First-principles data

Compound & Symmetry & System & Functional & Remark & Result & measured \\
\hline
Fr2Rb4I5Br & C2/m & - & PBEsol & - & mean high-frequency relative permittivity 2.886; long-wavelength refractive index n$_{∞}$ averaged over polarisation directions 1.699 & - \\
AlRh$_{2}$Sc & Fm$\bar{3}$m, #225 & on the lattice of ScZrRh2 & rev-vdW-DF2 & without LO-TO splitting & ω$_{max}$(Γ) 228 cm-1 & - \\
BiLa$_{6}$PSe$_{4}$ & C2/m, #12 & - & PET-OMat-S (machine-learned potential) & - & lowest Γ-point phonon frequency excluding acoustic modes (imaginary reported as negative) 66.37 cm-1 & - \\
CoHfNiZr & Amm2, #38 & - & r2SCAN & - & E$_{form}$ -0.4 eV/atom & - \\
PdRu$_{7}$ & Im$\bar{3}$m, #229 & - & PET-OMat-S (machine-learned potential) & - & volume per atom 14 Å³/atom & - \\
Br$_{4}$Cs$_{2}$InTl & P2/m, #10 & - & HSE06 & - & E$_{form}$ -1.4 eV/atom & - \\
Sn7C & Pm & - & r2SCAN & - & calculated density 5.902 g/cm³; ⟨d$_{NN}$⟩ 2.527 Å; cell parameter a 7.214 Å; b 4.329 Å; length of lattice vector c 7.595 Å; conventional unit cell angle β 90.34 degrees & - \\
BiGe$_{2}$Mg$_{2}$P$_{3}$ & C2, #5 & - & r2SCAN+SOC & - & directionally averaged hole effective mass (harmonic mean) 0.236 mₑ & - \\
Mg$_{2}$PtSr & R3m, #160 & - & SevenNet-l3i5 (machine-learned potential) & - & compression modulus 42 GPa & - \\
AlLa$_{2}$LuS$_{6}$ & R3, #146 & - & r2SCAN+SOC & - & directionally averaged hole effective mass (harmonic mean) 0.575 mₑ & - \\
CaPdO3 & Cmcm & - & r2SCAN & - & cell parameter a 3.096 Å; b 9.829 Å; length of lattice vector c 7.368 Å; calculated density 5.763 g/cm³; ⟨d$_{NN}$⟩ 2.068 Å; avg. distance from Ca to its 8 NNs 2.421 Å & - \\
chalcopyrite AgGaS$_{2}$ & - & - & SOGGA & - & volume per atom 21 Å³/atom & volume = 21.30 Å³/atom (diffraction) \\